* TiNbAl$_{2}$ intermetallic in Cmmm, orthorhombic: MACE-MPA-0 (machine-learned potential) bulk modulus 153 GPa
* AlW$_{7}$ intermetallic in Cmmm, orthorhombic: GFN1-xTB (tight binding) bulk modulus 223 GPa
* GeSi$_{2}$C$_{3}$ in P3m1, trigonal: MACE-MPA-0 (machine-learned potential) bulk modulus 194 GPa
* TiCoAl$_{2}$ intermetallic in P3m1, trigonal: EAM (force field) (remark: doubtful: it relaxed to a cell whose proportions differ from the given one's by over 8%) bulk modulus 89 GPa
* zincblende CuCl in F$\bar{4}$3m, cubic: PBE bulk modulus 49 GPa [experimental value: bulk modulus = 39.8 GPa (from measured elastic constants)]
* ordered Cd$_{0.5}$Hg$_{0.5}$S in P$\bar{4}$m2, tetragonal: LDA bulk modulus 68 GPa
* cesium sulfide (Cs$_{2}$S$_{3}$) in Cmc2$_{1}$, orthorhombic: PBEsol bulk modulus 13 GPa
* HgZnSe2 in R3m: MACE-MPA-0+D3(BJ) (machine-learned potential) bulk modulus 53 GPa